La3Si2O8Cl (C2/c): calculated and measured properties

Volume
- experiment: 14.80 Å³/atom (diffraction)
- calculated, DFT (r2SCAN): 14.86 Å³/atom